{"compound": "NaCl-type gallium mononitride", "experiment": "GaN (P63mc): volume 11.52 Å³/atom (diffraction)", "method": "DFT-PBE", "cell volume per atom [Å3/atom]": 9.8}
{"compound": "Nb1 S4 Te4 W3", "space_group": "Pm", "method": "optB88-vdW", "cell volume per atom [Å3/atom]": 23.1}
{"compound": "ordered Si0.5Ge0.5", "space_group": "R-3m", "method": "DFT-PBE", "cell volume per atom [Å3/atom]": 22.1}
{"compound": "Pb1 Se2 Ta1", "space_group": "P-6m2", "experiment": "volume 23.96 Å³/atom (diffraction)", "method": "DFT (LDA)", "cell volume per atom [Å3/atom]": 23.2}
{"compound": "Ge1 O8 Si1 Sn1 Zr1", "space_group": "Imm2", "method": "DFT-PBEsol", "cell volume per atom [Å3/atom]": 10.6}
{"compound": "Au5 Ba1", "space_group": "P6/mmm", "experiment": "volume 21.23 Å³/atom (diffraction)", "method": "DFT-PBEsol", "cell volume per atom [Å3/atom]": 22.7}
{"compound": "Co1 Fe1 Ni1", "space_group": "Imm2", "method": "MACE-MPA-0 (machine-learned potential)", "cell volume per atom [Å3/atom]": 11.3}
{"compound": "Na1 O2 Rh1", "space_group": "R-3m", "experiment": "volume 10.75 Å³/atom (diffraction)", "method": "DFT-PBE", "cell volume per atom [Å3/atom]": 11.2}
{"compound": "ordered ZnS0.6Se0.4", "space_group": "R3m", "method": "PET-MAD-S 1.6 (machine-learned potential)", "cell volume per atom [Å3/atom]": 20.8}
{"compound": "romarchite (tin(II) oxide)", "experiment": "volume 17.48 Å³/atom (diffraction)", "method": "PBE+D3(BJ)", "cell volume per atom [Å3/atom]": 17.5}
{"compound": "MnP-type palladium monosilicide", "experiment": "volume 14.51 Å³/atom (diffraction)", "method": "DFT-PBE", "cell volume per atom [Å3/atom]": 15.2}
{"compound": "MnP-type iridium monosilicide", "experiment": "volume 13.99 Å³/atom (diffraction)", "method": "DFT-PBE", "cell volume per atom [Å3/atom]": 14.4}
{"compound": "ordered TlAlPSb0.25As0.75", "space_group": "P3m1", "method": "PET-MAD-S 1.6 (machine-learned potential)", "cell volume per atom [Å3/atom]": 25.9}
{"compound": "AlIn3Ga2As6", "space_group": "P1", "method": "PET-OMat-S+D3(BJ) (machine-learned potential)", "cell volume per atom [Å3/atom]": 25.6}
{"compound": "L12 CuNi3", "method": "MACE-MPA-0 (machine-learned potential)", "cell volume per atom [Å3/atom]": 11.2}
{"compound": "Ga2Al2Sb3As", "space_group": "Cm", "method": "DFT-PBE", "cell volume per atom [Å3/atom]": 28.4}
{"compound": "tantalum(IV) carbide", "space_group": "Immm", "experiment": "TaC (Fm-3m): volume 11.04 Å³/atom (diffraction)", "method": "PET-MAD-S 1.6 (machine-learned potential)", "cell volume per atom [Å3/atom]": 11.1}
{"compound": "Bi1 Sb7 Te12", "space_group": "R3m", "method": "PBE+D3(BJ)", "cell volume per atom [Å3/atom]": 31.5}
{"compound": "Hf1 O10 Sn1 W2", "space_group": "Pm", "method": "DFT-PBEsol", "cell volume per atom [Å3/atom]": 12.8}
{"compound": "O8 V3 W1", "space_group": "Pmmm", "method": "DFT-PBE", "cell volume per atom [Å3/atom]": 10.5}
{"compound": "ordered Sn0.5Si0.5HfO4", "space_group": "P-1", "method": "SevenNet-l3i5 (machine-learned potential)", "cell volume per atom [Å3/atom]": 11.4}
{"compound": "cubic boron nitride", "experiment": "volume 5.91 Å³/atom (diffraction)", "method": "MACE-MPA-0+D3(BJ) (machine-learned potential)", "cell volume per atom [Å3/atom]": 5.9}
{"compound": "As1 Nb1 V2", "space_group": "Ama2", "method": "DFT-PBEsol", "cell volume per atom [Å3/atom]": 14.1}
{"compound": "Al1 Mo1 Nb1", "space_group": "P3m1", "method": "DFT-PBEsol", "cell volume per atom [Å3/atom]": 16.0}